orthorhombic Ba2SrHfTi2O9 (Cmmm) / vdW-DF / formation energy per atom: -3.5 eV per atom
orthorhombic HfZr2SiO8 (Pmmm) / SevenNet-l3i5 (machine-learned potential) / polycrystalline shear modulus in the Voigt-Reuss-Hill approximation: 71.89 GPa / E_Hill: 195.3 GPa / Poisson's ratio (Voigt–Reuss–Hill average): 0.358 / polycrystalline P-wave velocity: 7.365 km/s / S-wave velocity of the polycrystalline material: 3.462 km/s / Debye temperature (elastic): 507.8 K
tetragonal SiS2 (I-42d), +1.6% biaxial strain in the (001) plane / WC / calculated E_g: 3.0 eV
monoclinic HfWV2O8 (P2) / DFT-r2SCAN (remark: doubtful: it includes the strain energy of another functional's geometry) / formation energy per atom: -2.7 eV per atom
tetragonal Ba3SnNb2O9 (P4/mmm) / MACE-MPA-0 (machine-learned potential) / lowest zone-centre optic mode frequency (negative when imaginary): 62.28 1/cm
orthorhombic FeCoPdNi (Pmmm), under uniaxial strain of +3% in the [010] direction / DFT-r2SCAN / net magnetization: 1.5 μ_B/atom [experiment: unstrained FeCoPdNi (alloy, Fm-3m): saturation moment per atom 1.453 μB (50 K, isothermal magnetization)]
tetragonal HfZr3O8 (P-4m2), under uniaxial strain of -1% in the [110] direction / revPBE / calculated minimum direct band gap: 4.201 eV
InAlS3 (P63/mmc) / HSE06@PBE / calculated minimum direct band gap: 2.213 eV
orthorhombic dicesium trisulfide (Cmc21), (010) biaxial strain, ε = +1% / DFT-HSE06 / calculated minimum direct band gap: 2.444 eV
tetragonal V2Se5 (I4/mmm), external pressure of 6 GPa / DFT-PBEsol / volumetric mass density: 5.135 g cm⁻³ / mean NN distance: 2.273 angstrom / minimum first-shell coordination distance d_min of Se: 2.169 angstrom / largest Se–ligand distance in the first coordination shell: 2.351 angstrom / relative volume change: -31.39 %
YNb (R-3m) / PET-OMat-S (machine-learned potential) / volume per atom: 23 Å³/atom
monoclinic K2Na3Ag3Se4 (Cm) / RPBE / electron band mass: 0.26 m_0
trigonal YAl5N6 (P-3m1), external pressure of 4 GPa / DFT-PBEsol / volume per atom: 9 Å³/atom
trigonal WMoSe4 (P-3m1), (0001) biaxial strain, ε = +1.5% / rev-vdW-DF2 / E(ε) − E(0): 5.891 meV atom⁻¹ / average in-plane stress (σ_xx + σ_yy)/2 (tensile > 0): 3.097 GPa
orthorhombic Ru2AsS (Pmm2) / PBEsol+SOC / DOS within ~0.2 eV of E_F: 0.513 states/eV per atom / average electron speed at the Fermi level: 3.571 10⁵ m/s
orthorhombic SnGeO4 (Cmmm), under uniaxial strain of +4.5% in the [100] direction / PET-MAD-S 1.6 (machine-learned potential) (remark: without LO-TO splitting) / maximum zone-center phonon frequency (no LO-TO splitting): 777 1/cm
TiMoTe4 (P-6m2), -1.2% biaxial strain in the (0001) plane / rVV10 / cell length a: 3.654 angstrom / c: 14.10 angstrom / volumetric mass density: 6.663 g cm⁻³ / mean NN distance: 2.786 angstrom / minimum first-shell coordination distance d_min of Te: 2.779 angstrom / largest Te–ligand distance in the first coordination shell: 2.794 angstrom
Na2BiSbO6 (R3), +1% biaxial strain in the (0001) plane / DFT-r2SCAN / electron band mass: 0.44 m_0
GeSi2N4 (Imma), -2.4% biaxial strain in the (001) plane / DFT-PBE (remark: doubtful) / E(ε) − E(0): 17.83 meV atom⁻¹
orthorhombic KMgHBr2 (Pmmm) / DFT-PBEsol / hole eff. mass (directional harmonic avg.): 1.484 m_0 / polycrystalline shear modulus in the Voigt-Reuss-Hill approximation: 17.46 GPa / E_Hill: 43.76 GPa / Poisson's ratio (Voigt–Reuss–Hill average): 0.253 / polycrystalline P-wave velocity: 4.018 km/s
tetragonal HgSnS2 (P4mm) / DFT-PBEsol (remark: doubtful: it includes the strain energy of another functional's geometry) / formation energy per atom: -0.2 eV per atom
monoclinic NbMo2CrN4 (P2/m) / DFT-PBEsol / volume per atom: 10 Å³/atom
Mg3Fe9O16 (C222) / PBE+U / largest atomic spin magnetic moment: 4.300 μB
InGaSSe, sheet, +1% biaxial strain in its plane / PBE0@PBE (remark: doubtful) / ionization energy: 6.8 eV
monoclinic Zn10SSe8Te (Cm), (001) biaxial strain, ε = -3% / DFT-PBEsol / calculated minimum direct band gap: 0.820 eV
Zn2SSe (P3m1), +2.4% biaxial strain in the (0001) plane / DFT-PBEsol / volume per atom: 21 Å³/atom
W2Se3Te, sheet, +1.6% biaxial strain in its plane / DFT-HSE06 / calculated minimum direct band gap: 1.732 eV
tetragonal MnCoNi6 (P4/mmm), (001) biaxial strain, ε = +1.5% / DFT-PBE / net magnetization: 1.2 μ_B/atom
BaTiO2S (P4/mmm), at 2.5 GPa / PBE+U / calculated E_g: 0.9 eV
hexagonal SbNbS4 (P-6m2), (0001) biaxial strain, ε = +1% / DFT (LDA) / DOS within ~0.2 eV of E_F: 0.651 states/eV per atom / E(ε) − E(0): 2.101 meV atom⁻¹ / average in-plane stress (σ_xx + σ_yy)/2 (tensile > 0): 1.742 GPa
Li2NaPb (Fm-3m) / PET-OMat-S (machine-learned potential) / volume per atom: 22 Å³/atom
TiWRu2 (P4/mmm) / MS2 / DOS within ~0.2 eV of E_F: 0.665 states/eV per atom / average electron speed at the Fermi level: 4.623 10⁵ m/s